BaCo2O4 in #82 was studied in r²SCAN+U, where its largest atomic magnetic moment equals 2.74 μ_B and its μ_0M_s equals 0.00 T.
CdPd2F6 in #14 was studied in r²SCAN, where its largest atomic magnetic moment equals 1.36 μ_B, its μ_0M_s equals 0.00 T and its E(lowest non-FM order) − E(FM) equals -90 meV per magnetic atom.
Within r²SCAN+U, Na2MnO4 in #70 is found to have a largest atomic magnetic moment of 0.83 μ_B, a μ_0M_s of 0.00 T and an E(lowest non-FM order) − E(FM) of -4 meV per magnetic atom.
Within r²SCAN+U+rVV10, VF2 in #136 is found to have a largest atomic magnetic moment of 2.26 μ_B, a μ_0M_s of 0.00 T and an E(lowest non-FM order) − E(FM) of -4 meV per magnetic atom.
Within r²SCAN, M-type GdTaO4 in C2/c is found to have a largest atomic magnetic moment of 6.87 μ_B, a μ_0M_s of 0.00 T and an E(lowest non-FM order) − E(FM) of -1 meV per magnetic atom. When it is measured, the saturation moment per atom is 1.147 μB (powder, saturating magnetisation at 2 K and 9 T).
NaY2CoO6 in #14 was studied in PBE, where its largest atomic magnetic moment equals 1.23 μ_B, its μ_0M_s equals 0.20 T, its magnitude of the spin polarisation P at the Fermi energy equals 100 % and its E(lowest non-FM order) − E(FM) equals 25.3 meV per magnetic atom.
Th2UPdPt6 in #139 was studied in r²SCAN+rVV10, where its largest atomic magnetic moment equals 1.81 μ_B, its μ_0M_s equals 0.00 T, its magnitude of the spin polarisation P at the Fermi energy equals 0.0 % and its E(lowest non-FM order) − E(FM) equals -47 meV per magnetic atom.
Within r²SCAN+rVV10, LiMnS2 in #141 is found to have a largest atomic magnetic moment of 3.61 μ_B, a μ_0M_s of 0.00 T and an E(lowest non-FM order) − E(FM) of -61.4 meV per magnetic atom.
EuZnH4 in #11 was studied in r²SCAN, where its largest atomic magnetic moment equals 6.64 μ_B, its μ_0M_s equals 1.22 T and its E(lowest non-FM order) − E(FM) equals 6 meV per magnetic atom.
CdCr2S4 thiospinel was studied in r²SCAN+rVV10, where its largest atomic magnetic moment equals 2.79 μ_B, its μ_0M_s equals 0.52 T and its E(lowest non-FM order) − E(FM) equals 12 meV per magnetic atom. As measured, it has an ordered moment of 3 μB (normal cubic spinel, single crystal, for Cr, 2 K, SQUID magnetometry) and a saturation moment per atom of 0.843 μB (spinel).
Within r²SCAN+U+rVV10, Ca2Mn2AsCl5 in #164 is found to have a largest atomic magnetic moment of 4.51 μ_B and a μ_0M_s of 0.00 T.
Within r²SCAN, EuMgGe in #62 is found to have a largest atomic magnetic moment of 6.84 μ_B, a μ_0M_s of 1.12 T, a magnitude of the spin polarisation P at the Fermi energy of 100 % and an E(lowest non-FM order) − E(FM) of 19 meV per magnetic atom.
Within r²SCAN, MnPbAs in #129 is found to have a largest atomic magnetic moment of 3.87 μ_B, a μ_0M_s of 0.00 T, a magnitude of the spin polarisation P at the Fermi energy of 0.0 % and an E(lowest non-FM order) − E(FM) of -133.1 meV per magnetic atom.
Mn2Fe(CN)6 in #162 was studied in r²SCAN, where its largest atomic magnetic moment equals 4.22 μ_B, its μ_0M_s equals 0.00 T and its E(lowest non-FM order) − E(FM) equals -9 meV per magnetic atom.
Within r²SCAN+U, MnWF6 in #148 is found to have a largest atomic magnetic moment of 4.27 μ_B, a μ_0M_s of 0.31 T and an E(lowest non-FM order) − E(FM) of -18.2 meV per magnetic atom.
NaLiNi2F6 in Pc was studied in r²SCAN, where its largest atomic magnetic moment equals 1.69 μ_B, its μ_0M_s equals 0.00 T and its E(lowest non-FM order) − E(FM) equals -48 meV per magnetic atom.
YCo2B2C in #139 was studied in r²SCAN, where its largest atomic magnetic moment equals 1.02 μ_B, its μ_0M_s equals 0.00 T, its magnitude of the spin polarisation P at the Fermi energy equals 0.0 % and its E(lowest non-FM order) − E(FM) equals -37 meV per magnetic atom.
Within r²SCAN, BaMn2SiP in #123 is found to have a largest atomic magnetic moment of 3.55 μ_B, a μ_0M_s of 0.00 T, a magnitude of the spin polarisation P at the Fermi energy of 0.0 % and an E(lowest non-FM order) − E(FM) of -231 meV per magnetic atom.
UAsS in #129 was studied in PBEsol (remark: the magnetic order is undecided), where its largest atomic magnetic moment equals 1.87 μ_B, its μ_0M_s equals 0.46 T, its magnitude of the spin polarisation P at the Fermi energy equals 82 % and its E(lowest non-FM order) − E(FM) equals 2 meV per magnetic atom. When it is measured, the ordered moment is 1.24 μB (for U, 4 K, neutron powder diffraction) and the saturation moment per atom is 0.39 μB (4.2 K, spontaneous moment from easy-axis magnetisation).
TaV2Si in #40 was studied in r²SCAN, where its largest atomic magnetic moment equals 0.31 μ_B, its μ_0M_s equals 0.18 T, its magnitude of the spin polarisation P at the Fermi energy equals 39 % and its E(lowest non-FM order) − E(FM) equals 7 meV per magnetic atom.
Cs2CuBeF6 in #2 was studied in r²SCAN (remark: the magnetic order is undecided), where its largest atomic magnetic moment equals 0.77 μ_B, its μ_0M_s equals 0.07 T and its E(lowest non-FM order) − E(FM) equals 0.0 meV per magnetic atom.
GdCrO3 in #63 was studied in r²SCAN+U, where its largest atomic magnetic moment equals 6.84 μ_B, its μ_0M_s equals 0.84 T and its E(lowest non-FM order) − E(FM) equals -16 meV per magnetic atom.
Within r²SCAN, Na5FeO3 in #40 is found to have a largest atomic magnetic moment of 2.51 μ_B, a μ_0M_s of 0.00 T and an E(lowest non-FM order) − E(FM) of -6 meV per magnetic atom.
Within r²SCAN+rVV10, Ti2OI2 in #139 is found to have a largest atomic magnetic moment of 0.89 μ_B, a μ_0M_s of 0.00 T, a magnitude of the spin polarisation P at the Fermi energy of 0.0 % and an E(lowest non-FM order) − E(FM) of -158 meV per magnetic atom.